Within DFT-PBEsol, NaSn2P2 [R-3m, no. 166] is found to have a resistivity at 300 K of 95.9 μΩ cm. Within r2SCAN+D4, HfNbHS4 [P63/mmc, no. 194] is found to have a volume of 18.3 Å³/atom. Within optB86b-vdW, indium(I) chloride [Cmcm, no. 63] is found to have a density of 4.33 g/cm³ and an energy above competing phases of -17 meV/atom. In experiments on it, the density is 4.07 g/cm³ (α (red, orthorhombic)). BiSbSe2S [P3m1, no. 156] was studied in r2SCAN+rVV10, where its static dielectric constant equals 104.7. Na2GeSe3 [Cmc21, no. 36] was studied in DFT-r2SCAN, where its electronic permittivity by r2SCAN equals 4.41. Within DFT-r2SCAN, lead thiosilicate [Ibam, no. 72] is found to have a volume of 29.4 Å³/atom. Measurements on Pb2SiS4 (P21/c) find a volume of 24.43 Å³/atom (diffraction). Hg4[B3O5(OH)]2·H2O [P1, no. 1] was studied in DFT-HSE06, where its computed least direct gap equals 4.82 eV. Within DFT-r2SCAN, Sr2GeO4 [P21/c] is found to have a density-of-states mass of the electrons of 0.41 mₑ, an electron mass in the lightest direction of 0.40 mₑ, an electron mass in the heaviest direction of 0.43 mₑ, an electrons' distance to the next band at their edge of 1.58 eV, a density-of-states mass of the holes of 16.67 mₑ and a hole mass in the lightest direction of 6.53 mₑ. YIr3GaSi [C2/m, no. 12] was studied in DFT-r2SCAN, where its density equals 12.78 g/cm³, its cohesive energy equals 6.40 eV/atom and its states at Fermi level equals 0.401 per eV per atom. Within DFT-HSE06, NbHSe2 [P63/mmc, no. 194] is found to have a computed band gap of 1.94 eV. Hg2Te3O8 [C2/c, no. 15] was studied in HSE06, of the electrons alone, at long wavelengths, where its birefringence equals 0.182 and its refractive index equals 1.919. Within r2SCAN+rVV10, for the best-conducting or the mean polarisation, YTh2Se4 [C2/m, no. 12] (remark: above a zero of ε1 at 0.55 eV that is too damped to count) is found to have an energy of the lowest plasmon for the best-conducting or the mean polarisation of 13.62 eV. Au2SO4 [Ccce] was studied in DFT-HSE06, where its computed band gap equals 2.15 eV. LiNO2 [Imm2, no. 44] was studied in DFT-r2SCAN, where its volume equals 10.1 Å³/atom. Within DFT-PBEsol, ZrCu2Zn [Fm-3m, no. 225] is found to have a magnetic moment of 0.00 μB/atom. zinc phosphorus trisulfide [C2/m, no. 12] was studied in HSE06+D3, where its computed least direct gap equals 3.51 eV, its density equals 3.38 g/cm³ and its energy above competing phases equals -20 meV/atom. In experiments on it, the density is 3.24 g/cm³ (monoclinic, calculated from lattice parameters, X-ray). Ag3TeSe3Cl [R3m] was studied in r2SCAN+rVV10, where its hole mass in the heaviest direction equals 0.77 mₑ, its holes' distance to the next band at their edge equals 0.53 eV, its electrons' least distance to the next band, among the states near their edge equals 0.14 eV, its holes' least distance to the next band, among the states near their edge equals 0.45 eV, its distance from the electrons' edge to the other spin's equals 0.00 eV and its distance from the holes' edge to the other spin's equals 0.00 eV. Within DFT-r2SCAN, CaPd3C [Pm-3m, no. 221] is found to have a magnetic moment of 0.00 μB/atom. BiTaS2 [P63/mmc, no. 194] was studied in DFT-r2SCAN, where its root-mean-square Fermi velocity equals 10.81 10⁵ m/s and its ratio of the middle to the lowest plasma frequency equals 3.2. CaTlP [P4/nmm, no. 129] was studied in r2SCAN+rVV10, where its share of sunlight that a flat surface absorbs equals 63 %, its plasmonic quality −ε1/ε2 at 633 nm equals 0.00 and its reflectance at 633 nm equals 32 %. Mg2ZnTeO6 [Ibca, no. 73] was studied in DFT-r2SCAN, where its formation energy equals -2.02 eV/atom. Na2TaNbS4 [P-6m2, no. 187] was studied in DFT-r2SCAN, where its formation energy equals -1.39 eV/atom. Within DFT-PBEsol, ScTa2C3 [P-3m1, no. 164] is found to have a phonon-limited resistivity at 300 K along the best direction of 17.06 μΩ cm, a ratio of the highest to the lowest resistivity by direction of 1.32, a phonon-limited resistivity at 77 K by Ziman's formula of 2.25 μΩ cm, a rise of the phonon-limited resistivity with temperature at 300 K of 0.46 % per K, a Drude lifetime of the electrons at 300 K of 8.9 fs and a plasma energy in PBEsol of 5.19 eV. RbYI3 [P63/mmc, no. 194] was studied in r2SCAN+rVV10, where its least plasma energy over polarisations equals 0.98 eV and its share of sunlight that a flat surface absorbs equals 81 %. Pb2MgReO6 [Fm-3m, no. 225] was studied in DFT-r2SCAN, where its volume equals 12.6 Å³/atom. Within r2SCAN+rVV10, α-lithium gallate [R-3m, no. 166] is found to have a magnetic moment of 0.00 μB/atom. Within Boltzmann equation in PET-MAD (on a structure that the potential relaxed and DFT didn't), layered LiRhO2 (temperature: 300) is found to have a mean lattice thermal conductivity at 300 K by the Boltzmann equation in a learned potential of 6.00 W/(m K), a lattice thermal conductivity in its best direction at 300 K by the Boltzmann equation in a learned potential of 7.60 W/(m K), a lattice thermal conductivity in its worst direction at 300 K by the Boltzmann equation in a learned potential of 2.90 W/(m K), a ratio of the best direction's lattice thermal conductivity to the worst's at 300 K by the Boltzmann equation in a learned potential of 2.64, a mean lattice thermal conductivity with one isotope of each element at 300 K by the Boltzmann equation in a learned potential of 6.10 W/(m K) and a mean width of the phonons, as a share of their frequency, at 300 K by the Boltzmann equation in a learned potential of 6.8 %. Within r2SCAN+rVV10, GaB2F7 [C2, no. 5] is found to have a magnetic moment of 0.00 μB/atom. ilmenite-type magnesium metagermanate was studied in DFT-r2SCAN, where its hole mass in the heaviest direction equals 4.85 mₑ, its holes' distance to the next band at their edge equals 0.12 eV, its electrons' least distance to the next band, among the states near their edge equals 2.90 eV and its holes' least distance to the next band, among the states near their edge equals 0.01 eV. NaB2F7 [C2/c, no. 15] was studied in r2SCAN+rVV10, where its static dielectric constant equals 3.5. Within DFT-r2SCAN, α-vanadium(V) oxide [Pmmn, no. 59] is found to have an electronic permittivity by r2SCAN of 5.01. Experimentally, it has an electronic permittivity of 4. Within phonons alone in PBEsol, at 300 K, YSbTe [P4/nmm] is found to have a mean free path of electrons at 300 K of 12.9 nm.